Simulation summary

Within rVV10, a 2D form of Pt3PdSe8 in R-3m (1 ML) is found to have an ionisation energy of 5.7 eV.
Within HSE06+D3, a 2D form of LiAlP2S6 in C2/c (1 ML) is found to have an ionisation energy of 7.2 eV.
Within TASK, SrCaSb(100) surface in I4/mmm (9.7 Å slab) is found to have an ionisation energy of 2.2 eV.
Within HSE, a 2D form of TlAsS2 in P-1 (1 ML) is found to have an ionisation energy of 5.4 eV.
A neutral vacant Zn site in a sheet of ZnBr2 (zinc dibromide) (periodic cell with 36 atoms) was studied in r²SCAN, where its ionisation energy equals 6.7 eV.
Within GGA-PBEsol, Ra2CaSeO6(110) surface in Fm-3m (8.8 Å slab) is found to have an ionisation energy of 5.0 eV.
In3Al2P4As(100) surface in C2 (13.6 Å slab) was studied in mTASK, where its ionisation energy equals 4.5 eV.
Within r2SCAN-L, the (11-20) surface of LiCaGaF6 in P312 (5.1 Å film) is found to have an ionisation energy of 8.3 eV.
GdZnPO(11-20) surface in R-3m (5.8 Å slab) was studied in HSE, where its ionisation energy equals 4.5 eV.
Within PBEsol+D3(BJ), KZnP(11-20) surface in P63/mmc (8.1 Å slab) is found to have an ionisation energy of 3.7 eV.
A (11-20) film of Mg2PbS3 (about 8 Å thick (on the ordered crystal's own axes)) was studied in MS-PBEl, where its ionisation energy equals 4.8 eV.
Ge2Si2C(010) surface in Cm (3.6 Å slab) was studied in GGA-PBEsol, where its ionisation energy equals 4.9 eV.
A (001) thin film of BiAlO3 (slab thickness of about 10 Å, indexed in the ordered cell, Bi atoms nearest the surface replaced with La) was studied in r²SCAN, where its ionisation energy equals 5.6 eV.
CaBi2O4(001) surface in C2/m (12.2 Å slab) was studied in HSE, where its ionisation energy equals 6.3 eV.
A 2D form of WMo2Se3Te3 in Cm (1 ML) was studied in r2SCAN+D3(BJ) (remark: doubtful), where its ionisation energy equals 5.0 eV.
Within HSE12s, ordered Hg0.5Zn0.5Te(110) surface in I-42d (11.1 Å slab) is found to have an ionisation energy of 5.5 eV.
Within r2SCAN+D3(BJ), the (110) surface plane of SrSnO3 (strontium stannate) in Cmcm (6.1 Å slab) is found to have an ionisation energy of 5.7 eV. Measurements on SrSnO3 (Pnma) find an ionisation energy of 7.923 eV (film, 11 nm, in situ UPS).
Cs2NiH4(100) surface in I4/mmm (12.2 Å slab) was studied in HSEsol, where its ionisation energy equals 4.1 eV.
Ga2Al2BAs5(11-20) surface in R3m (3.9 Å slab) was studied in HISS, where its ionisation energy equals 6.1 eV.
Within HISS, Al6P5Sb(100) surface in C2 (17.7 Å slab) is found to have an ionisation energy of 6.0 eV.
Within GGA-PBEsol, the (11-20) surface of Mg2Cd3Te5 in R3m (4.6 Å film) is found to have an ionisation energy of 5.6 eV.
Within r²SCAN, the (100) surface of Cs2CuAuBr6 in I4/mmm (15.1 Å film) is found to have an ionisation energy of 6.0 eV.
Within HISS, a 2D form of TeSe2 in C2 (2 ML) is found to have an ionisation energy of 6.0 eV.
Within GGA-PBEsol, the (11-20) surface of CsSnSbBr6 in P312 (11.2 Å film) is found to have an ionisation energy of 6.3 eV.